Calculated properties

| Compound | Symmetry | Case | Theory | Calculated VBM–CBM gap [eV] | observed |
|---|---|---|---|---|---|
| Al2BiP | I-42d | - | an optimally tuned hybrid with spin-orbit coupling | 1.31 | - |
| Mg2InTaO6 | R3 | - | DD-r2SCANH with spin-orbit coupling | 6.64 | - |
| Ba3VO5 | I4/mcm | - | r2SCAN+U | 1.04 | - |
| Hf2(CN2)N2 | P-3m1 | - | HSE06 | 3.53 | - |
| Ga2TeS2 | I41md | start: r²SCAN | GW (G₀W₀@r2SCAN) | 3.53 | - |
| double perovskite Ba2ZnUO6 | - | - | HSE06 | 3.60 | - |
| Y16CrSe15S16 | Cm | - | HSE06 | 0.00 | - |
| Rb2SnP2 | Ibam | - | HSE06 | 1.98 | - |
| tetragonal γ-LiAlO2 | - | - | DD-r2SCANH | 8.93 | - |
| Ag3V4O12 | P1 | - | HSE06 | 0.81 | - |
| ScNb2O6 | P21/c | - | HSE06 | 0.00 | - |
| WN2 | Fd-3m | - | DD-r2SCANH with spin-orbit coupling | 1.45 | - |
| Sb3AsTe6 | P21/m | - | HSE06 | 0.36 | - |
| LaMoO4 | P21/c | - | DD-r2SCANH with spin-orbit coupling | 1.76 | - |
| PdCd8Zn7Sn16Sb32 | P-4 | - | HSE06 | 0.00 | - |
| Ti3Zn2O | P4132 | - | PBEsol | 0.00 | - |
| LaPtSi | P213 | - | r2SCAN | 0.00 | LaPtSi (tI12, I41md): band gap = 0 eV (a metal, no gap) |
| Ag3GeP7 | P21/m | - | HSE06 | 0.77 | - |
| LiSb2Te4 | R-3m | - | r2SCAN+rVV10 | 0.00 | - |
| defect chalcopyrite ZnGa2S4 | I-4 | - | DD-r2SCANH with spin-orbit coupling | 4.11 | - |
| La2Ir3Ge5 | Ibam | - | r2SCAN | 0.00 | band gap = 0 eV (a metal, no gap) |
| Tl4Mo5O17 | P-1 | - | r2SCAN | 2.56 | - |
| ordered In0.75Ga0.25P | I-42m | - | r2SCAN | 1.26 | In0.75Ga0.25P (P63mc): band gap = 1.6 eV (nanostructure, 10 K, photoluminescence assigned to band-to-band emission) |
| Tl2Mg3Cl8 | R-3m | - | HSE06 | 4.94 | - |